First-principles data

Compound, Space group, Method, Mean atomic volume [A^3/atom], observed
Ga2Se2Te, "R3m, No. 160", rVV10, 24.8, Ga2Se2Te (I41md): volume 28.26 Å³/atom (diffraction)